Simulation summary

* Sr2Ca(BO3)2 [C2/m]: hybrid DFT (HSE06) calculated Eg 5.66 eV
* wurtzite ZnO [P63mc]: hybrid DFT (HSE06) calculated Eg 2.51 eV [experiment: band gap = 3.4 eV (wurtzite, 300 K)]
* Ga1 In1 N2 [P-4m2]: hybrid DFT (HSE06) calculated Eg 0.86 eV [experiment: In0.5Ga0.5N (alloy, wurtzite, P63mc): band gap = 1.75 eV (film, 295 K, optical absorption)]
* Mg7 Sc2 [R3m]: DFT (r2SCAN) calculated Eg 0.00 eV
* PbZn(BO3)2 [P2/c]: hybrid DFT (HSE06) calculated Eg 2.69 eV
* KCoGa2 [Cmme]: DFT (r2SCAN) calculated Eg 0.00 eV
* Ba1 F2 S1 Sr1 [I4mm]: hybrid DFT (HSE06) calculated Eg 4.37 eV
* Mo1 O8 W1 Zr1 [P21]: G0W0 with spin-orbit coupling calculated Eg 3.17 eV
* Li2LaCoH8 [P-3m1]: DFT (r2SCAN) calculated Eg 1.98 eV
* Cu2 Pb4 S8 Sr3 [P-1]: hybrid DFT (HSE06) calculated Eg 1.70 eV
* Li2 O4 W1 [I-4]: DFT (r2SCAN) calculated Eg 5.40 eV [experiment: Li2 O4 W1 (R-3): optical gap = 3.5 eV (indirect-transition Tauc fit, Kubelka-Munk Tauc plot)]
* NASICON-type MgTi4(PO4)6: hybrid DFT (HSE06) calculated Eg 4.40 eV
* As27 Cu1 I1 In27 [R3]: HSEsol calculated Eg 0.33 eV
* Ca1 F12 Ta2 [R-3]: hybrid DFT (HSE06) calculated Eg 8.81 eV
* Rb1 Sc1 Te2 [P-3m1]: hybrid DFT (HSE06) calculated Eg 1.63 eV
* KMg16Zn15Te31I [Cm]: HSEsol calculated Eg 2.29 eV
* chalcopyrite CdSiAs2: hybrid DFT (HSE06) calculated Eg 1.44 eV [experiment: band gap = 1.6 eV]
* Cu2 Ge1 S2 Te1 [Imm2]: hybrid DFT (HSE06) calculated Eg 1.08 eV
* CsZr6GaSi9Te2 [P-4m2]: r2SCAN+rVV10 calculated Eg 0.00 eV
* B1 Bi5 O21 Si5 Ti1 [P1]: B3LYP calculated Eg 4.26 eV
* Ga1 N4 P1 Zn2 [Pc]: hybrid DFT (HSE06) calculated Eg 4.05 eV
* K4NaCuO3 [Immm]: hybrid DFT (HSE06) calculated Eg 2.93 eV
* BeP2 [C2/c]: hybrid DFT (HSE06) calculated Eg 1.55 eV
* Se1 Si1 [P21/c]: hybrid DFT (HSE06) calculated Eg 1.03 eV
* Ca7 F48 Pb1 Te8 [R3m]: r2SCAN0 calculated Eg 6.82 eV
* Hg1 O6 V2 [C2/m]: r2SCAN+D4 calculated Eg 2.32 eV
* Ni3 Rh1 Te8 [R-3]: DFT (r2SCAN) calculated Eg 0.00 eV
* Ge1 O32 Zr15 [P1]: hybrid DFT (HSE06) calculated Eg 5.21 eV
* Nb2 O19 P3 Ta1 Ti2 [P1]: hybrid DFT (HSE06) calculated Eg 3.68 eV
* Co1 Li1 O7 P2 [P21]: r2SCAN+U calculated Eg 1.60 eV
* 6H-perovskite Ba3NiRu2O9: hybrid DFT (HSE06) calculated Eg 2.49 eV
* Ca1 La2 O12 W2 Y2 [C2/m]: DFT (r2SCAN) calculated Eg 1.88 eV